{"compound": "SrRh2O4", "space_group": "Pnma", "system": "element: Sr", "method": "harmonic phonons in HSE06 (as a correction to r2SCAN's)", "lowest optical phonon at Γ (negative if imaginary) by HSE06 [cm⁻¹]": 92, "highest phonon at Γ without the LO shift by HSE06 [cm⁻¹]": 643, "lowest phonon among the waves that double the cell (negative if imaginary) by HSE06 [cm⁻¹]": 49, "most imaginary phonon (negative, or 0 if there is none) by HSE06 [cm⁻¹]": 0, "top of the phonon spectrum by HSE06 [cm⁻¹]": 652, "mean phonon frequency by HSE06 [cm⁻¹]": 377}
{"compound": "trisodium niobate", "space_group": "I4̄3m, #217", "system": "element: O", "method": "harmonic phonons in HSE06 (as a correction to r2SCAN's)", "lowest optical phonon at Γ (negative if imaginary) by HSE06 [cm⁻¹]": 95, "highest phonon at Γ without the LO shift by HSE06 [cm⁻¹]": 807, "lowest phonon among the waves that double the cell (negative if imaginary) by HSE06 [cm⁻¹]": 63, "most imaginary phonon (negative, or 0 if there is none) by HSE06 [cm⁻¹]": 0, "top of the phonon spectrum by HSE06 [cm⁻¹]": 808, "mean phonon frequency by HSE06 [cm⁻¹]": 323}
{"compound": "VBO₄", "space_group": "I4̄, #82", "system": "element: V", "method": "harmonic phonons in HSE06 (as a correction to r2SCAN's)", "lowest optical phonon at Γ (negative if imaginary) by HSE06 [cm⁻¹]": 94, "highest phonon at Γ without the LO shift by HSE06 [cm⁻¹]": 1123, "lowest phonon among the waves that double the cell (negative if imaginary) by HSE06 [cm⁻¹]": -10, "top of the phonon spectrum by HSE06 [cm⁻¹]": 1179}
{"compound": "HfB2O5", "space_group": "P31", "method": "harmonic phonons in HSE06 (as a correction to r2SCAN's)", "lowest optical phonon at Γ (negative if imaginary) by HSE06 [cm⁻¹]": 87, "highest phonon at Γ without the LO shift by HSE06 [cm⁻¹]": 1227, "lowest phonon among the waves that double the cell (negative if imaginary) by HSE06 [cm⁻¹]": 66, "most imaginary phonon (negative, or 0 if there is none) by HSE06 [cm⁻¹]": 0, "highest phonon by HSE06 [cm⁻¹]": 1259, "mean phonon frequency by HSE06 [cm⁻¹]": 605}
{"compound": "dicopper oxide", "space_group": "Cmce, #64", "system": "element: Cu", "method": "harmonic phonons in HSE06 (as a correction to r2SCAN's)", "lowest optical phonon at Γ (negative if imaginary) by HSE06 [cm⁻¹]": 43, "highest phonon at Γ without the LO shift by HSE06 [cm⁻¹]": 639, "lowest phonon among the waves that double the cell (negative if imaginary) by HSE06 [cm⁻¹]": 24, "most imaginary phonon (negative, or 0 if there is none) by HSE06 [cm⁻¹]": 0, "top of the phonon spectrum by HSE06 [cm⁻¹]": 661, "mean phonon frequency by HSE06 [cm⁻¹]": 257, "measured": "Cu2O (cuprite, Pn-3m): highest zone-centre phonon = 605 cm⁻¹ (single crystal, infrared reflectance with Kramers-Kronig transformation)"}
{"compound": "Al₂Au₂SrBa₂O₅", "space_group": "I2₁2₁2₁, #24", "method": "harmonic phonons in HSE06 (as a correction to r2SCAN's)", "lowest optical phonon at Γ (negative if imaginary) by HSE06 [cm⁻¹]": 31, "highest phonon at Γ without the LO shift by HSE06 [cm⁻¹]": 823, "lowest phonon among the waves that double the cell (negative if imaginary) by HSE06 [cm⁻¹]": 15, "most imaginary phonon (negative, or 0 if there is none) by HSE06 [cm⁻¹]": 0, "top of the phonon spectrum by HSE06 [cm⁻¹]": 834, "mean phonon frequency by HSE06 [cm⁻¹]": 284}
{"compound": "V₂BeO₆", "space_group": "C2, #5", "system": "element: V", "method": "harmonic phonons in HSE06 (as a correction to r2SCAN's)", "remark": "relaxed again to a volume 8% larger than its try's", "lowest optical phonon at Γ (negative if imaginary) by HSE06 [cm⁻¹]": 69, "highest phonon at Γ without the LO shift by HSE06 [cm⁻¹]": 1091, "lowest phonon among the waves that double the cell (negative if imaginary) by HSE06 [cm⁻¹]": 26, "top of the phonon spectrum by HSE06 [cm⁻¹]": 1122}
{"compound": "TiGeO₄", "space_group": "Cmmm, #65", "method": "harmonic phonons in HSE06 (as a correction to r2SCAN's)", "lowest optical phonon at Γ (negative if imaginary) by HSE06 [cm⁻¹]": 123, "highest phonon at Γ without the LO shift by HSE06 [cm⁻¹]": 841, "lowest phonon among the waves that double the cell (negative if imaginary) by HSE06 [cm⁻¹]": 104, "most imaginary phonon (negative, or 0 if there is none) by HSE06 [cm⁻¹]": 0, "top of the phonon spectrum by HSE06 [cm⁻¹]": 854, "mean phonon frequency by HSE06 [cm⁻¹]": 423}
{"compound": "bixbyite-type aluminium oxide", "method": "harmonic phonons in HSE06 (as a correction to r2SCAN's)", "lowest optical phonon at Γ (negative if imaginary) by HSE06 [cm⁻¹]": 248, "highest phonon at Γ without the LO shift by HSE06 [cm⁻¹]": 826, "lowest frequency by HSE06 among the waves that double the primitive cell (negative if imaginary) [cm⁻¹]": 152, "most imaginary phonon (negative, or 0 if there is none) by HSE06 [cm⁻¹]": 0, "top of the phonon spectrum by HSE06 [cm⁻¹]": 887, "mean phonon frequency by HSE06 [cm⁻¹]": 493, "measured": "Al2O3 (corundum, R-3c): highest zone-centre phonon = 751 cm⁻¹ (ceramic, Raman backscattering)"}
{"compound": "ZrThPb₂O₆", "space_group": "P4bm, #100", "system": "element: Zr", "method": "harmonic phonons in HSE06+D3 (as a correction to r2SCAN+rVV10's)", "remark": "relaxed again to a c axis 8% shorter than its try's", "lowest optical phonon at Γ (negative if imaginary) by HSE06 [cm⁻¹]": -58, "highest phonon at Γ without the LO shift by HSE06 [cm⁻¹]": 680, "lowest phonon among the waves that double the cell (negative if imaginary) by HSE06 [cm⁻¹]": -57, "most imaginary phonon (negative, or 0 if there is none) by HSE06 [cm⁻¹]": -58, "top of the phonon spectrum by HSE06 [cm⁻¹]": 730}
{"compound": "SrV2O4", "space_group": "C2221", "system": "element: Sr", "method": "harmonic phonons in HSE06 (with PBEsol+U's Born charges)", "lowest optical phonon at Γ (negative if imaginary) by HSE06 [cm⁻¹]": 120, "highest phonon at Γ without the LO shift by HSE06 [cm⁻¹]": 675, "lowest phonon among the waves that double the cell (negative if imaginary) by HSE06 [cm⁻¹]": 68, "most imaginary phonon (negative, or 0 if there is none) by HSE06 [cm⁻¹]": 0, "top of the phonon spectrum by HSE06 [cm⁻¹]": 705, "mean phonon frequency by HSE06 [cm⁻¹]": 350}
{"compound": "MgCd4O5", "space_group": "C2/m", "system": "element: Mg", "method": "harmonic phonons in HSE06 (as a correction to r2SCAN's)", "lowest optical phonon at Γ (negative if imaginary) by HSE06 [cm⁻¹]": 92, "highest phonon at Γ without the LO shift by HSE06 [cm⁻¹]": 487, "lowest phonon among the waves that double the cell (negative if imaginary) by HSE06 [cm⁻¹]": 61, "most imaginary phonon (negative, or 0 if there is none) by HSE06 [cm⁻¹]": 0, "top of the phonon spectrum by HSE06 [cm⁻¹]": 537, "mean phonon frequency by HSE06 [cm⁻¹]": 249}
{"compound": "CdMg₂As₂", "space_group": "I4₁/acd, #142", "method": "harmonic phonons in HSE06 (as a correction to r2SCAN's)", "lowest optical phonon at Γ (negative if imaginary) by HSE06 [cm⁻¹]": 46, "highest phonon at Γ without the LO shift by HSE06 [cm⁻¹]": 335, "most imaginary phonon (negative, or 0 if there is none) by HSE06 [cm⁻¹]": 0, "top of the phonon spectrum by HSE06 [cm⁻¹]": 335, "mean phonon frequency by HSE06 [cm⁻¹]": 167, "ratio of the lowest phonon gap's upper edge to its lower (1 if there is no gap) by HSE06": 1.06}